Simulation summary

We ran GGA-PBE on YScO3 (P3m1) and found that its volume is 13 Å³ per atom.
When ScNbInC (P63mc) is calculated with GGA-PBE, the volume is 17 Å³ per atom.
When Al$_{2}$AsP (P4/mmm) is calculated with PET-OMat-S (machine-learned potential), the volume is 18 Å³ per atom.
When Zr$_{2}$BC$_{2}$ (Fmmm) is calculated with PET-OMAD-S (machine-learned potential), the volume is 12 Å³ per atom.
We ran GFN1-xTB (tight binding) on zinc-blende aluminum arsenide (F$\bar{4}$3m) and found that its volume is 22 Å³ per atom. As measured, it has a volume of 22.67 Å³/atom (diffraction).
When HfZrSn2S8 (Pm) is calculated with SevenNet-0+D3(BJ) (machine-learned potential), the volume is 22 Å³ per atom.
We ran GGA-PBE on rhombohedral GaLaO3 (R-3c) and found that its volume is 12 Å³ per atom. Experiment gives it a volume of 11.91 Å³/atom (diffraction).
When MgZnO$_{2}$ (Pmc2$_{1}$) is calculated with rigid-ion Morse (force field), the volume is 12 Å³ per atom.
When Ni$_{8}$Al$_{4}$BiSb$_{3}$ (Cm) is calculated with LDA, the volume is 14 Å³ per atom.
We ran GGA-PBEsol on HfGeSi$_{4}$N$_{8}$ (Pm) and found that its volume is 12 Å³ per atom.
When zinc-blende aluminum nitride is calculated with PBEsol+D3, the volume is 10 Å³ per atom. Measurements on AlN (P63mc) find a volume of 10.43 Å³/atom (diffraction).
We ran PET-OMat-S (machine-learned potential) on β-NiMn and found that its volume is 12 Å³ per atom. As measured, NiMn (Pm-3m) has a volume of 13.23 Å³/atom (diffraction).